formula & space group & system & expt. & theory & result \\
\hline
NaCl-type SnSe & - & - & SnSe (Pnma): density = 6.18 g/cm³ (theoretical (fully dense) density) & vdW-DF-cx & mass density 6.14 g/cm^3; decomposition energy ΔE$_d$ (compound minus competing phases) 7 meV atom⁻¹; DOS(E$_F$) 0.02 per eV per atom \\
orthorhombic AgMgAlF$_6$ & Pmma & - & - & r²SCAN & net magnetization 0.00 Bohr magnetons per atom \\
cubic PdAsS & P2$_1$3 & - & - & GGA-PBE & mass density 6.49 g/cm^3; decomposition energy ΔE$_d$ (compound minus competing phases) -52 meV atom⁻¹; cohesive energy of the solid 3.61 eV/atom; DOS(E$_F$) 0.52 per eV per atom \\
triclinic AgHg$_2$AuO$_4$ & P-1 & - & - & vdW-DF3-opt2 & mass density 10.28 g/cm^3; decomposition energy ΔE$_d$ (compound minus competing phases) 30 meV atom⁻¹ \\
Nd3W2N6 & I4/mmm & - & - & r²SCAN & formation energy -1.25 eV/atom \\
BaB2C4 & Ama2 & - & - & r²SCAN & net magnetization 0.00 Bohr magnetons per atom \\
rhombohedral KAsF$_6$ & R-3m & - & - & GGA-PBE & formation energy -2.42 eV/atom \\
Na2P3 & Fmmm & - & - & r2SCAN+rVV10 & net magnetization 0.00 Bohr magnetons per atom \\
tetragonal Na$_2$Au & I4/mcm & - & - & r2SCAN+rVV10 & net magnetization 0.00 Bohr magnetons per atom \\
orthorhombic La$_2$IrSi & Pmc2$_1$ & - & - & r²SCAN & volume per atom 25.1 Å³ per atom \\
rhombohedral Na$_3$LaBr$_6$ & R-3 & - & - & r2SCAN+rVV10 & formation energy -1.95 eV/atom \\
tetragonal Sr$_2$MnI$_4$F$_2$ & P-4m2 & - & - & r2SCAN+rVV10 & formation energy -2.37 eV/atom \\
Ga3AlO6 & Cm & - & - & r²SCAN & formation energy -2.39 eV/atom \\
β-Sn & - & nonmagnetic calculation & Sn (I41/amd): volume = 27.05 Å³/atom (diffraction) & r²SCAN & volume per atom 27.6 Å³ per atom \\
CoICl & I212121 & - & - & r2SCAN+U+rVV10 & net magnetization 0.00 Bohr magnetons per atom \\
BaReO4 & I41/a & - & - & r²SCAN & mass density 6.31 g/cm^3; decomposition energy ΔE$_d$ (compound minus competing phases) 19 meV atom⁻¹; cohesive energy of the solid 5.84 eV/atom \\
hexagonal NaSb$_3$O$_8$ & P-62m & - & - & r²SCAN & volume per atom 11.2 Å³ per atom \\
TlAlF6 & R-3 & - & - & PBE0 & theoretical bandgap 6.32 eV \\
orthorhombic AlHTe & Pca2$_1$ & - & - & HSE & formation energy -0.31 eV/atom \\
Mo3O6(PO4)2 & C2 & - & - & r2SCAN+U & volume per atom 14.5 Å³ per atom \\
triclinic CrWI$_2$Cl$_4$ & P-1 & - & - & r²SCAN & volume per atom 31.2 Å³ per atom \\
VS & P63mc & - & VS (phase not stated): density = 4.89 g/cm³ (specific gravity) & GGA-PBE & mass density 5.10 g/cm^3; decomposition energy ΔE$_d$ (compound minus competing phases) 74 meV atom⁻¹; cohesive energy of the solid 5.12 eV/atom; DOS(E$_F$) 0.82 per eV per atom \\
hexagonal Lu$_2$PbC & P6$_3$/mmc & - & - & r²SCAN & net magnetization 0.00 Bohr magnetons per atom \\
rhombohedral Be$_2$PF & R-3m & - & - & r²SCAN & mass density 2.18 g/cm^3; decomposition energy ΔE$_d$ (compound minus competing phases) 140 meV atom⁻¹; cohesive energy of the solid 4.35 eV/atom \\
rhombohedral Rh$_6$Al$_7$ & R-3m & - & - & GGA-PBE & volume per atom 14.3 Å³ per atom \\
triclinic Li$_3$Fe$_3$Sb$_2$O$_{12}$ & P1 & - & - & r²SCAN & theoretical minimum direct band gap 0.67 eV \\
orthorhombic Ag$_2$WO$_4$ & Pbam & - & Ag2WO4 (Fd-3m): band gap = 3.21 eV (powder, diffuse reflectance) & HSE & theoretical minimum direct band gap 1.85 eV \\
rhombohedral Lu$_6$Co$_6$Ni$_{16}$Al & R-3m & - & - & r²SCAN & net magnetization 0.45 Bohr magnetons per atom \\
alpha-Cr$_2$O$_3$ & - & double counting: following, kelvin: 600 & Cr2O3 (eskolaite, R-3c): band gap = 3.5 eV & PBEsol+DMFT at 600 K, paramagnetic & E$_g$ (DMFT, paramagnetic) 2.3 eV; maximum persistent local moment μ$_{loc}$ (one Cartesian component, paramagnetic DMFT) 2.9 Bohr magnetons; largest DMFT instantaneous local moment m$_{inst}$ along the spin quantisation axis 3.05 Bohr magnetons \\
NaMnCd3P3 & R3m & - & - & r2SCAN+rVV10 & theoretical minimum direct band gap 0.69 eV \\
trigonal BaCo$_2$(PO$_4$)$_2$ & P-3 & - & - & r2SCAN+U fit to orders, mean field & MFA antiferromagnetic transition temperature T_N by energy-mapping analysis 6 K \\
Cr2SI3 & Ima2 & - & - & r2SCAN+rVV10 & volume per atom 28.0 Å³ per atom \\